Computed values

## trigonal Hg<sub>2</sub>Mg<sub>4</sub>STe<sub>5</sub> (P3m1), at 1 GPa
PET-MAD-S 1.6 (machine-learned potential) results
volume: 25 Å³ per atom

## Ni3ZnO7 (R-3)
PET-MAD-S 1.6 (machine-learned potential) results
bulk modulus: 113 GPa

## trigonal Co<sub>2</sub>Ir (P-3m1)
r2SCAN+rVV10 results
remark: doubtful: it includes the strain energy of another functional's geometry
formation energy: 0.1 eV per atom

## tetragonal Mg<sub>5</sub>Ag (I4/mcm), on the lattice of AgIn5
r2SCAN meta-GGA results
density of states within about 0.4 eV of the Fermi level: 0.391 states/eV per atom

## rhombohedral FeBiO<sub>3</sub>
HSE06 hybrid DFT results
calculated smallest direct gap: 3.567 eV
hole mass (harmonic mean over directions): 1.728 m_e
largest spin moment on one atom: 4.065 μB
experiment: ordered moment = 4.11 μB (rhombohedrally distorted perovskite, single crystal, for Fe)

## monoclinic InAl<sub>2</sub>GaCo<sub>3</sub> (C2/m), -1.5% biaxial strain in the (001) plane
DFT (PBEsol) results
magnetic moment: 0.1 μB per atom

## tetragonal Ru<sub>4</sub>NbTa<sub>3</sub> (I4/mmm), +1.6% uniaxial strain along [110], other dimensions held
r2SCAN meta-GGA results
mean distance to the nearest neighbour: 2.725 Å
shortest distance from Ta to its first shell of neighbours: 2.686 Å
longest distance from Ta to its first shell of neighbours: 3.411 Å

## tetragonal Bi<sub>3</sub>Ca<sub>7</sub>O<sub>2</sub> (I4/mmm), +2.4% biaxial strain in the (001) plane, other dimensions held
MS-PBEl results
density of states within about 0.4 eV of the Fermi level: 0.395 states/eV per atom

## tetragonal NiCoCaGe<sub>2</sub> (I-4m2), -2% biaxial strain in the (001) plane
r2SCAN meta-GGA results
calculated band gap: 0.0 eV

## MgIn2SiO6 (R-3), on the lattice of MgY2SiO6
HSE06 hybrid DFT results
calculated band gap: 3.7 eV

## stannite ZnCu<sub>2</sub>SiTe<sub>4</sub> (I-42m)
HSE06 hybrid DFT results
volume: 27 Å³ per atom

## tetragonal BiYO<sub>4</sub> (I4<sub>1</sub>/amd)
LDA+U results
remark: doubtful
hole mass (harmonic mean over directions): 1.870 m_e